1. MnFe2Pt9 intermetallic (space group P4/mmm): HSE03 (remark: not the ground state) mean atomic volume 15 Å³ per atom
2. C6H3Cl3 (space group C2/c), at 4 GPa: HSE06+D3 mean atomic volume 12 Å³ per atom
3. ε-Cu3Sn (space group Pmmn): PET-OMat-S (machine-learned potential) mean atomic volume 14 Å³ per atom; vs lab value: volume = 14.05 Å³/atom (diffraction)
4. calcium strontium rhodium oxide CaSr2RhO5 (space group Immm): PBEsol mean atomic volume 14 Å³ per atom
5. TiNi2Al5 intermetallic (space group P2/m): HSE06 mean atomic volume 14 Å³ per atom
6. chromium bismuth telluride Cr2BiTe6 (space group P-31m), ferromagnetic order: LDA mean atomic volume 26 Å³ per atom
7. Hf2Sn3S6Se4 (space group P3m1), at 1 GPa: r2SCAN+D3(BJ) mean atomic volume 23 Å³ per atom
8. FeCo3 intermetallic (space group I4/mmm): SevenNet-l3i5 (machine-learned potential) mean atomic volume 11 Å³ per atom
9. V9W4 (space group R-3m): r²SCAN (remark: doubtful) mean atomic volume 14 Å³ per atom
10. TiCr2 intermetallic (space group Fd-3m): PET-OMAD-S (machine-learned potential) mean atomic volume 13 Å³ per atom; vs lab value: TiCr2 (P63/mmc): volume = 14.05 Å³/atom (diffraction)
11. lanthanum palladium aluminum silicide La2Pd4Al3Si (space group P-4m2): r2SCAN+SOC mean atomic volume 19 Å³ per atom
12. Ag2Pd2SbAs (space group P4mm): HISS mean atomic volume 18 Å³ per atom
13. CaTiF6 (space group Fm-3m), -1% biaxial strain in the (001) plane: HSE06 mean atomic volume 17 Å³ per atom; vs lab value: unstrained CaTiF6 (R-3m): volume = 16.99 Å³/atom (diffraction)
14. Sc2GeO4 (space group R-3m), at 3 GPa: PBEsol mean atomic volume 12 Å³ per atom
15. Sn8GePb7 (space group P-4), at a pressure of 0.5 GPa: r²SCAN mean atomic volume 37 Å³ per atom
16. InBi (space group P-6m2), -1% uniaxial strain along [0001]: HSE06 mean atomic volume 29 Å³ per atom; vs lab value: unstrained InBi (P4/nmm): volume = 29.88 Å³/atom (diffraction)
17. Al5PtNi2 intermetallic (space group I4/mmm): HISS mean atomic volume 13 Å³ per atom
18. MoTlOCl4 (space group C2): r2SCAN+rVV10 mean atomic volume 23 Å³ per atom
19. potassium iron phosphide KFeP (space group P4/nmm), at a pressure of 1.5 GPa: PBEsol mean atomic volume 22 Å³ per atom
20. ScInSi2 (space group P-3m1): r2SCAN+SOC mean atomic volume 20 Å³ per atom
21. Hf3ZrO8 (space group I-42m), +2% biaxial strain in the (001) plane: PET-OMAD-S (machine-learned potential) mean atomic volume 11 Å³ per atom
22. platinum cobalt lead oxide PtCoPb2O6 (space group R-3): PET-OMat-S (machine-learned potential) mean atomic volume 13 Å³ per atom
23. PtCo3Al4 intermetallic (space group P4/mmm): r2SCAN+rVV10 mean atomic volume 12 Å³ per atom
24. Bi4Te3S3 (space group Cm): r2SCAN+D3(BJ) mean atomic volume 31 Å³ per atom
25. copper iron tin sulfide Cu6Fe2SnS8 (space group P-4m2), (001) plane strained biaxially by +1.5%: PET-OMat-S (machine-learned potential) (remark: not the ground state) mean atomic volume 18 Å³ per atom; vs lab value: unstrained Cu6Fe2SnS8 (P-4m2): volume = 18.22 Å³/atom (diffraction)
26. Pb4SSe2Te (space group Imma), Imma ordered phase, 46% dissimilar pairs: r²SCAN mean atomic volume 30 Å³ per atom
27. nickel silver gold selenide Ni2AgAuSe8 (space group C2/m): r²SCAN mean atomic volume 21 Å³ per atom
28. indium gallium aluminum phosphide In3Ga2AlP6 (space group Pm), at a pressure of 1.5 GPa: PBEsol mean atomic volume 22 Å³ per atom
29. Ti2VSn intermetallic (space group P4_2/mmc): PET-OMat-S (machine-learned potential) mean atomic volume 17 Å³ per atom
30. gold manganese sulfide Au4MnS4 (space group I-42m): MACE-MPA-0 (machine-learned potential) mean atomic volume 22 Å³ per atom
31. PdNiRb2Cs2Se4 (space group Pmm2): r2SCAN+rVV10 mean atomic volume 30 Å³ per atom
32. rubidium sodium arsenide RbNa5As2 (space group Immm): r²SCAN mean atomic volume 32 Å³ per atom